* Al₆MoTi (P4/mmm), -3.6% biaxial strain in the (001) plane: DFT (LDA) V/N 13.9 Å³/atom
* Al₂NP (R3m), -1.5% biaxial strain in the (0001) plane: MACE-MPA-0 (machine-learned potential) V/N 14.8 Å³/atom
* γ-lithium arsenate, -1.5% biaxial strain in the (001) plane: DFT-PBE V/N 10.9 Å³/atom
* gold (Au): DFT (LDA) V/N 16.6 Å³/atom [experimental value: volume 16.96 Å³/atom (diffraction)]
* In2NSb (R3m), +1.5% uniaxial strain along [11-20]: PET-OMat-S (machine-learned potential) V/N 24.7 Å³/atom
* As₇In₈P (I4̄2m): DFT-PBEsol V/N 27.8 Å³/atom
* rock salt sodium bromide (Fm3̄m), at 3 GPa: PET-OMAD-S+D3(BJ) (machine-learned potential) V/N 22.3 Å³/atom [experimental value: NaBr (Fm-3m) at ambient pressure: volume 26.64 Å³/atom (diffraction)]
* Hf2ZrTiN4 (R3m), +1% uniaxial strain along [11-20]: DFT-PBEsol V/N 11.0 Å³/atom
* Cu₂Ge₂HfTi (Cmmm): PET-MAD-S 1.6 (machine-learned potential) V/N 15.2 Å³/atom
* Co₂Ni (P3̄m1): DFT-PBEsol V/N 10.4 Å³/atom
* Ni₂PtRuSi₄ (Pm): DFT (LDA) V/N 12.8 Å³/atom
* wurtzite boron arsenide: PET-OMAD-S (machine-learned potential) V/N 13.7 Å³/atom [experimental value: BAs (F-43m): volume 13.63 Å³/atom (diffraction)]
* Cl₆CuK₂P (Fm3̄m): rev-vdW-DF2 V/N 23.6 Å³/atom
* In3GaTe2Se2 (Cm): PBE+D3(BJ) V/N 31.0 Å³/atom
* GeN₄Si₂ (Pm): DFT-PBEsol V/N 11.1 Å³/atom
* S₄TiTl₂Zn (C2/m): DFT-PBE V/N 22.2 Å³/atom